Ga2PAs (space group Cm) (+2.4% biaxial strain in the (010) plane) was studied in MACE-MPA-0 (machine-learned potential), where its energy relative to the unstrained cell equals 9.329 meV/atom and its mean in-plane stress, positive in tension equals 2.708 GPa. Within GGA-PBEsol, Ca2AgIn (space group Amm2, no. 38) is found to have a formation energy of -0.35 eV/atom. Within GGA-PBE, ScBa2NbO6 (space group P4/mmm, no. 123) (remark: doubtful) is found to have an electron effective mass of 0.45 m_e. In3GaAl2N6 (space group Cm) (-2% uniaxial strain along [100]) was studied in GGA-PBEsol, where its calculated smallest direct gap equals 0.662 eV. In2Ga3Sb5 (space group R3m) (+2% biaxial strain in the (0001) plane) was studied in GGA-PBE, where its lattice constant a equals 4.608 Å, its lattice constant c equals 54.79 Å, its density equals 5.180 g/cm³, its mean distance to the nearest neighbour equals 2.744 Å, its shortest distance from Ga to its first shell of neighbours equals 2.695 Å and its longest distance from Ga to its first shell of neighbours equals 2.783 Å. Within GGA-PBEsol, In7P4As3 (space group Cm, no. 8) is found to have a formation energy of -0.21 eV/atom. KAgB2H8 (space group P3m1, no. 156) was studied in r2SCANh, where its calculated smallest direct gap equals 4.225 eV. Pt2Ga3 (space group P-3m1, no. 164) was studied in r²SCAN, where its volume equals 16.4 Å³/atom. In experiments on Pt2Ga3 (P-3m1), the volume is 15.95 Å³/atom (diffraction). Within SevenNet-0 (machine-learned potential), FeCo2Ga (space group Cmmm, no. 65) is found to have a formation energy of -0.16 eV/atom. Experimentally, FeCo2Ga (Fm-3m) has a formation enthalpy of -103.2 kJ/mol (powder, 298 K, high-temperature direct synthesis calorimetry). Within PW91, fcc Ta (remark: doubtful: it includes the strain energy of another functional's geometry) is found to have an energy relative to the P42/mnm structure of 239.0 meV/atom. CrFeCoAg (space group F-43m, no. 216) (on the lattice of CrFeCoZn) was studied in GGA-PBEsol (remark: doubtful), where its magnetic moment equals 1.57 μB/atom. Mg3SnO4 (space group Cmmm, no. 65) was studied in GGA-PBE, where its formation energy equals -2.06 eV/atom.